{"compound": "B2NP", "space_group": "P-4m2", "system": "pressure: 4 GPa", "method": "DFT-r2SCAN", "lattice parameter a [Å]": 2.888, "lattice constant c [Å]": 8.122, "density [g/cm³]": 3.266, "average nearest-neighbor distance [Å]": 1.741, "smallest first-neighbour distance of nitrogen [Å]": 1.666, "maximum distance from N to its first-shell neighbors [Å]": 1.680}
{"compound": "hafnium triselenide (HfSe3)", "space_group": "P2_1/m", "system": "(001) in-plane biaxial strain of -0.5%", "method": "r2SCAN+D3(BJ)", "lattice parameter a [Å]": 5.371, "length of lattice vector b [Å]": 3.706, "lattice constant c [Å]": 9.480, "density [g/cm³]": 7.374, "average nearest-neighbor distance [Å]": 2.530, "smallest first-neighbour distance of hafnium [Å]": 2.705, "experimental value": "HfSe3 (P21/m): a = 5.379 Å (295 K, powder X-ray diffraction, on the paper's own axes)"}